Formula & Symmetry & Case & Functional & Remark & Result & measured \\
\hline
Hf2Zr3Ti2N7 & C2/m & -3% uniaxial strain along [001], other dimensions held & SevenNet-0 (machine-learned potential) & - & strain energy 16.44 meV/atom; axial stress under uniaxial loading (tensile positive) -16.47 GPa & - \\
PtCoNi$_{2}$Si$_{4}$ & No. 6 & - & SevenNet-0 (machine-learned potential) & doubtful: it relaxed to a cell whose proportions differ from the given one's by over 8% & mean atomic volume 13 Å3/atom & - \\
Zn$_{2}$NI & - & 2D slab & PBE0@PBE & - & theoretical direct band gap 2.438 eV & - \\
Pb$_{5}$SSe$_{4}$ & No. 71 & uniaxial [001] strain of +3.6%, laterally clamped & DFT-r2SCAN & - & orientationally averaged effective hole mass (harmonic average) 0.157 m0; strain energy 9.774 meV/atom; axial stress under uniaxial loading (tensile positive) 2.949 GPa & - \\
LiMnO2 & P2/c & - & PBE0 & - & net magnetic moment μ 0.0 μB/atom & - \\
GaNi$_{2}$Al & No. 225 & - & DFT-r2SCAN & - & mean atomic volume 12 Å3/atom & - \\
HfCd$_{2}$ & No. 227 & - & CHGNet 0.3.0 (machine-learned potential) & - & mean atomic volume 21 Å3/atom & - \\
Zr$_{4}$S$_{7}$Se & No. 156 & - & PBE+D3(BJ) & - & electron effective mass 0.58 m0 & - \\
InGaAl2O6 & Cm & +1% biaxial strain in the (001) plane & PBE+D3(BJ) & - & theoretical direct band gap 1.922 eV & - \\
NaCoO$_{2}$ & No. 59 & - & MACE-MPA-0+D3(BJ) (machine-learned potential) & - & mean atomic volume 10 Å3/atom & - \\
Y3AlN4 & R-3m & - & DFT-r2SCAN & - & polycrystalline shear modulus in the Voigt-Reuss-Hill approximation 94.41 GPa; Hill-averaged Young's modulus 241.4 GPa; elastic constant C$_{11}$ 310.4 GPa; elastic constant C$_{12}$ 138.0 GPa; elastic constant C$_{13}$ 90.08 GPa & - \\
Sn$_{2}$SSe & - & 2D slab, in-plane uniaxial ε = +3.2%, ⊥ shortest lattice translation & HSE06@PBE & - & theoretical E$_{gap}$ 1.4 eV & - \\
Co2PtSi6 & P-3m1 & - & MACE-MPA-0 (machine-learned potential) & - & K$_{0}$ 173 GPa & - \\
Sc2Ge2Te5 & P-3m1 & -1% biaxial strain in the (0001) plane & rVV10 & - & theoretical E$_{gap}$ 0.7 eV & - \\
SnBr$_{2}$ & No. 62 & - & DFT (LDA) & - & electron effective mass 0.89 m0 & - \\
TiSi$_{3}$C$_{4}$ & No. 156 & under biaxial strain of +0.8% in the (0001) plane & DFT-PBEsol & - & cell parameter a 3.147 Å; unit-cell edge length c 20.67 Å; mass density 3.376 g/cm^3; mean nearest-neighbour (NN) spacing 1.913 Å; shortest Ti–neighbor distance in the first coordination shell 1.966 Å; d$_{max}$ from Ti to its first coordination shell 2.069 Å & - \\
Ti3Mn3InSb & Amm2 & - & DFT-PBEsol & doubtful & ΔH$_{f}$ -0.1 eV atom⁻¹ & - \\
Li5VP2O9 & I4/mcm & - & DFT-PBE & - & mean atomic volume 10 Å3/atom & - \\
CdGa2SnSb4 & Cm & - & DFT-PBEsol & - & mass density 5.670 g/cm^3; mean nearest-neighbour (NN) spacing 2.686 Å; cell parameter a 14.84 Å; b-axis lattice constant 4.451 Å; unit-cell edge length c 7.719 Å; interaxial angle β in the conventional cell 99.83 deg & - \\
Hg$_{2}$BeTe$_{3}$ & No. 156 & - & DFT-PBEsol & without LO-TO splitting & ω$_{max}$(Γ) 458 cm⁻¹ & - \\
MgFeO$_{3}$ & No. 148 & under biaxial strain of +1.5% in the (0001) plane & DFT-PBE & - & ε$_{zz}$ (z normal to the (0001) plane) -1.168 % & - \\
LaBi$_{2}$FeO$_{6}$ & No. 146 & - & PET-OMat-S (machine-learned potential) & - & mean atomic volume 15 Å3/atom & - \\
antifluorite K$_{2}$Se & - & under biaxial strain of -1.5% in the (001) plane & DFT-r2SCAN & - & mean atomic volume 37 Å3/atom & unstrained K2Se (Fm-3m): volume 37.69 Å³/atom (diffraction) \\
GeSi$_{2}$O$_{6}$ & No. 5 & under biaxial strain of +1% in the (001) plane & DFT-PBE & - & mean atomic volume 14 Å3/atom & - \\